As measured, AgBr (Fm-3m) has a C44 of 7.3 GPa (single crystal, 298 K), a Poisson's ratio of 0.397 (NaCl type, polycrystal, Voigt average from single-crystal elastic constants), a longitudinal speed of sound of 2.9 km/s and a Debye temperature of 140 K (calorimetric). B1 AgBr was studied in GFN1-xTB (tight binding), where its elastic tensor component C44 equals 6.21 GPa, its Poisson's ratio (Voigt–Reuss–Hill average) equals 0.407, its polycrystalline longitudinal sound velocity equals 3.341 km s⁻¹, its polycrystalline transverse sound velocity equals 1.322 km s⁻¹ and its Debye temperature from elastic wave velocities equals 152.2 K.
cubic perovskite RbPbI3 was studied in PBEsol, where its lowest q = 0 optical phonon frequency ν_opt (minus sign if imaginary) equals -30.24 cm^-1 and its birefringence (n_e − n_o) equals 0.000.
Experiment gives Ag2O (Pn-3m) a volume of 17.98 Å³/atom (diffraction). cubic Ag2O was studied in PBEsol, where its mean atomic volume equals 17.3 Å³ per atom.
HfPtS4 (No. 10) was studied in r2SCAN+D3(BJ), where its mean atomic volume equals 20.6 Å³ per atom.
When unstrained MgPd (Pm-3m) is measured, the volume is 15.78 Å³/atom (diffraction). CsCl-type MgPd ([001] axis strained uniaxially by +3%) was studied in r2SCAN, where its mean atomic volume equals 15.6 Å³ per atom.
Within RPBE, MnRuO3 (No. 161) (remark: doubtful) is found to have a net magnetization of 0.60 Bohr magnetons per atom.
Experimentally, BN (P63/mmc) has a C44 of 7.7 GPa (hexagonal layered, inelastic x-ray scattering). Within GFN1-xTB (tight binding), hexagonal BN is found to have an elastic tensor component C44 of 0.71 GPa.
Within MACE-MPA-0 (machine-learned potential), Ti4CoAl7 (Imm2) is found to have a formation energy from the elements of -0.41 eV/atom.